{"compound": "In2TeSe", "space_group": "Cm", "system": "+3% uniaxial strain along [010]", "method": "r²SCAN+D3(BJ)", "remark": "without LO-TO splitting", "highest zone-center phonon [cm-1]": 205}
{"compound": "KAgC2", "space_group": "P4/mmm, #123", "system": "ε_biax = -1.5% in the (110) plane", "experimental value": "unstrained KAgC2 (P4/mmm): highest zone-centre phonon 1963 cm⁻¹ (Raman)", "method": "DFT-PBEsol", "remark": "without LO-TO splitting", "highest zone-center phonon [cm-1]": 2026}
{"compound": "MgAuZn2Se4", "space_group": "I-42m, #121", "system": "+2.4% (001) biaxial strain, out-of-plane dimension fixed", "method": "DFT-PBEsol", "remark": "without LO-TO splitting", "highest zone-center phonon [cm-1]": 257}
{"compound": "RbMg4SbBi2", "space_group": "P4/mmm, #123", "method": "SevenNet-l3i5 (machine-learned potential)", "remark": "without LO-TO splitting", "highest zone-center phonon [cm-1]": 209}
{"compound": "Ca2Ti2SnSiO10", "space_group": "C2, #5", "system": "+2.25% (010) biaxial strain, out-of-plane dimension fixed", "method": "hybrid DFT (HSE06)", "remark": "without LO-TO splitting", "highest zone-center phonon [cm-1]": 915}
{"compound": "In3Ga2B2Bi7", "space_group": "R3m, #160", "method": "DFT-PBEsol", "remark": "without LO-TO splitting", "highest zone-center phonon [cm-1]": 451}
{"compound": "Y4Sc2C3", "space_group": "C2/m, #12", "method": "PET-MAD-S 1.6 (machine-learned potential)", "remark": "without LO-TO splitting", "highest zone-center phonon [cm-1]": 474}
{"compound": "HfRhPdSn", "space_group": "F-43m, #216", "system": "keeping the HfRhNiSn lattice", "method": "HISS", "remark": "without LO-TO splitting", "highest zone-center phonon [cm-1]": 185}